Calculated properties

According to MS2, CoZrH3 in Cmcm (spins ferromagnetic) (remark: doubtful) has a highest spin moment of any atom of 1.220 Bohr magnetons. According to DFT-LDA, trigonal Zn2STe in No. 156 has a K0 of 65 GPa. According to DFT-LDA, wurtzite indium arsenide has an average volume per atom of 27 Å3/atom. Experimentally, InAs (F-43m) has a volume of 27.79 Å³/atom (diffraction). According to DFT-LDA, Ca4Mg7Zn in Amm2 has a heat of formation of -0.1 eV per atom. At the DFT-LDA level, trigonal GeTi3O8 in No. 149 (under uniaxial strain of -1.5% in the [0001] direction) (remark: doubtful) shows a hole conductivity effective mass (directional harmonic mean) of 1.686 mₑ. According to GGA-PBE, Ba3Y2S6 in I4/mmm has an average volume per atom of 31 Å3/atom. According to PBE+D3(BJ), monoclinic SnIn in No. 12 (fixed AgIn cell) has a N(E) within ~0.2 eV of EF of 0.453 states/eV per atom. According to MACE-MPA-0 (machine-learned potential), orthorhombic tridymite (SiO2) in C2221 (-0.75% biaxial strain in the (001) plane) has an energy relative to the unstrained structure of 0.363 meV per atom and a mean biaxial stress (tension positive) of -0.503 GPa. According to MACE-MPA-0 (machine-learned potential), tetragonal TiTaCSi in No. 123 has an isotropic shear modulus μ (Hill approximation) of 98.88 GPa, a polycrystalline Young's modulus (Hill) of 249.4 GPa, a single-crystal elastic constant C11 of 270.8 GPa, a single-crystal elastic constant C12 of 155.7 GPa, a single-crystal elastic constant C13 of 58.05 GPa and a single-crystal elastic constant C33 of 493.2 GPa. According to GGA-PBE, a 2D slab of MnBiSbTe4 (in-plane strain: +2.4%, biaxial) has an ionization potential (IP) of 4.7 eV. According to GGA-PBEsol, monoclinic In4GaAs2Sb3 in No. 8 has an average volume per atom of 31 Å3/atom. At the GGA-PBE level, trigonal Al3P2As in No. 156 shows an average electron effective mass of 0.33 mₑ. At the GFN1-xTB (tight binding) level, β-CuBr in P63mc shows a calculated band gap of 2.2 eV. In experiments on CuBr (zincblende, F-43m), the band gap is 2.98 eV. According to PW91, Pb5S2Se2Te in Amm2 (remark: doubtful: it includes the strain energy of another functional's geometry) has an energy relative to the I4mm ordering with 60% unlike pairs of 0.407 meV per atom. At the GGA-PBEsol level, SbTaO4 in Cmmm shows an average volume per atom of 13 Å3/atom. In experiments on SbTaO4 (Pnna), the volume is 13.37 Å³/atom (diffraction). At the GGA-PBE level, CsScSeTe in Fmmm (on the lattice of CsAlSeTe) shows a mean nearest-neighbour distance of 2.861 Å and a mean Sc-site bond distance (CN = 4) of 2.686 Å. According to GGA-PBE, hollandite KIr4O8 in No. 87 (-3% biaxial strain parallel to (001), zero out-of-plane strain) (remark: doubtful) has an energy relative to the unstrained structure of 17.62 meV per atom. At the HSE06@PBE level, monoclinic SbBr3 (antimony tribromide) in No. 12 shows a calculated band gap of 2.9 eV. At the GGA-PBEsol level, AlGe2TaO6 in Fm-3m (at 8 GPa) shows an average volume per atom of 11 Å3/atom. According to r2SCAN meta-GGA, orthorhombic NiSi (nickel monosilicide) in No. 59 has a density of states at the Fermi level of 0.248 states/eV per atom, a mean magnitude of the group velocity on the Fermi surface of 5.928 10⁵ m/s and a relative energy E_rel (reference: Pnma structure) of 61.23 meV per atom. According to r2SCAN meta-GGA, orthorhombic Ti2TaMoSi4 in No. 25 has an average volume per atom of 15 Å3/atom. At the GW (G₀W₀@PBE) level, rhombohedral Bi2S3 (bismuth sulfide) in No. 166 (-1.5% (0001) biaxial strain) shows a calculated direct band gap of 1.188 eV. Measurements on Bi2S3 (Pnma) find a smallest direct gap of 1.7 eV (electrodeposited film). According to GGA-PBEsol, rhombohedral Ga6AlAs7 in No. 160 (under uniaxial strain of -3% in the [1-100] direction) has an average volume per atom of 22 Å3/atom. According to MACE-MPA-0+D3(BJ) (machine-learned potential), InGaS2 in R3m (+1% biaxial strain in the (0001) plane) has an average volume per atom of 25 Å3/atom.